compound	symmetry	case	functional	remark	result	experiment
Pt7Ni	Fm-3m	uniaxial strain ε = -3% along [111]	HSE06 hybrid DFT	doubtful: the cells may be in different spin or electronic states, so their differences needn't come from the stated change	strain-induced change in total energy -66.62 meV/atom; longitudinal stress in uniaxial tension (+) or compression (−) -9.611 GPa	-
ZrMo2SnSe8	P2/m	at 2 GPa	GFN1-xTB (tight binding)	-	volume 20.0 Å^3/atom	-
pyrite-type GeN2	Pa-3	biaxial ε_∥ = -0.5%, (001) plane	GW (G0W0 from PBEsol)	-	computed lowest direct bandgap 4.290 eV	-
C10H18Br2N4Te2Sn	P-1	-	DFT-LDA	doubtful: it includes the strain energy of another functional's geometry	formation energy from the elements -0.26 eV/atom	-
ScMnPd6	P4/mmm	-	HSE12s	-	density of states within about 0.2 eV of the Fermi energy 0.475 states/eV per atom; DOS spin polarization near E_F -34.30 %; largest atomic spin magnetic moment 4.540 μB	-
W4CuAgGa2	Pm	biaxial ε_∥ = +3%, (001) plane	HSE06 hybrid DFT	-	density of states within about 0.2 eV of the Fermi energy 0.322 states/eV per atom; strain-induced change in total energy 22.08 meV/atom; average in-plane normal stress (+ tensile, − compressive) 8.332 GPa	-
Ta4OsFe3	P4/mmm	-	PET-OMat-S (machine-learned potential)	-	bulk modulus B 225 GPa	-
MgCuZn2O4	I-42m	under 6 GPa	BEEF-vdW	-	magnetic moment 0.12 μ_B/atom	-
NbSe2Cl2	-	sheet	HSE12	-	conduction-band effective mass 1.31 m₀	-
Fe5CoNi2	I4/mmm	biaxial ε_∥ = -1%, (001) plane	GGA-PBEsol	-	magnetic moment 1.87 μ_B/atom	-
In4Al2Sb3As3	P-4m2	biaxial ε_∥ = -1.2%, (001) plane	r2SCAN meta-GGA	-	strain perpendicular to the (001) plane 1.225 %	-
chalcopyrite MgSiP2	I-42d	-	GW (G0W0 from r2SCAN)	-	computed band-gap energy 2.20 eV	band gap = 2.03 eV (chalcopyrite)
MoNb2WSe8	Pmm2	-	r2SCAN+D3(BJ)	-	calculated density 7.153 g/cc; average nearest-neighbor distance 2.543 angstrom; a-axis lattice constant 3.378 angstrom; unit-cell parameter b 12.88 angstrom; lattice parameter c 5.856 angstrom; mean Mo-site bond distance (CN = 6) 2.543 angstrom	-
Ta2W3Ti2	R-3m	-	EAM (force field)	-	Voigt–Reuss–Hill shear modulus 89.08 GPa; E_Hill 233.2 GPa; elastic constant C11 340.4 GPa; elastic constant C12 146.5 GPa; elastic constant C13 125.9 GPa; elastic constant C33 353.8 GPa	-
V2Cu3Ni3	Pmmm	+3.6% uniaxial strain along [010]	TASK	-	density of states within about 0.2 eV of the Fermi energy 0.961 states/eV per atom; DOS spin polarization near E_F 89.92 %; largest atomic spin magnetic moment 2.148 μB	-
Sc3CdIr4Rh4Al4	P-43m	-	GGA-PBEsol	-	volume 14.6 Å^3/atom	-
MnSe2	P-3m1	magnetic configuration: parallel	rev-vdW-DF2	-	a-axis lattice constant 3.481 angstrom; lattice parameter c 5.686 angstrom; calculated density 5.924 g/cc; average nearest-neighbor distance 2.459 angstrom	-
Cs3Na2Cl3IBr	I-4m2	-	B1WC	-	computed lowest direct bandgap 4.713 eV	-
CuFeBr2I2	P1	biaxial ε_∥ = +1%, (001) plane	HSE03	-	magnetic moment 0.00 μ_B/atom	-
Li2SrPH	Cmcm	-	HSE06 hybrid DFT	-	computed band-gap energy 2.17 eV	-
Ni3Pt5Si4	C2	-	LAK	-	density of states within about 0.4 eV of the Fermi energy 0.365 states/eV per atom	-
Na2SnS2Te	Imm2	-	PET-OMat-S (machine-learned potential)	-	formation energy from the elements -0.75 eV/atom	-
Nb3TiC2Ge2	P3m1	-	r2SCAN meta-GGA	-	elastic constant C33 290.2 GPa; elastic constant C44 157.5 GPa; Voigt-Reuss-Hill Poisson ratio ν_VRH 0.297; polycrystalline longitudinal elastic wave velocity v_l 6.540 km/s; S-wave velocity of the polycrystalline material 3.516 km/s; Debye temperature derived from elastic moduli 483.9 K	-
PtPd2Au	P4/mmm	biaxial ε_∥ = +2%, (001) plane	EAM (force field)	-	volume 15.4 Å^3/atom	-
In2ScAl2N5	I-4m2	-	GGA-PBEsol	-	volume 13.1 Å^3/atom	-
Cu2Al5	I4/mmm	biaxial ε_∥ = -0.75%, (100) plane	GGA-PBEsol	-	density of states within about 0.2 eV of the Fermi energy 0.372 states/eV per atom; strain-induced change in total energy 1.059 meV/atom; average in-plane normal stress (+ tensile, − compressive) -1.369 GPa	-
Pb3Sn2HgS6	C2/m	-	HSE06 hybrid DFT	without LO-TO splitting	ω_max(Γ) 271 cm-1	-
Li3AgY4Se8	P-3m1	-	GGA-PBEsol	-	bulk modulus B 49 GPa	-
V5Ir	Cmmm	-	DFT-LDA	-	589 nm reflectivity 61.06 %; n at 589 nm 3.501; extinction coefficient k at 589 nm 3.963; n at 193 nm 1.048; extinction coefficient k at 193 nm 2.551	-
Lu3ScGe4	Cm	biaxial ε_∥ = -2%, (010) plane	GGA-PBEsol	-	strain-induced change in total energy 10.42 meV/atom; average in-plane normal stress (+ tensile, − compressive) -4.276 GPa	-
AuNiSn	P-62m	+1.6% (11-20) biaxial strain, out-of-plane dimension fixed	HSE06 hybrid DFT	-	density of states within about 0.2 eV of the Fermi energy 0.451 states/eV per atom	-
C2N2S3	Pnma	at 8 GPa	HSE06+D3	-	volume 14.5 Å^3/atom	C2N2S3 (Pnma) at ambient pressure: volume = 20.20 Å³/atom (diffraction)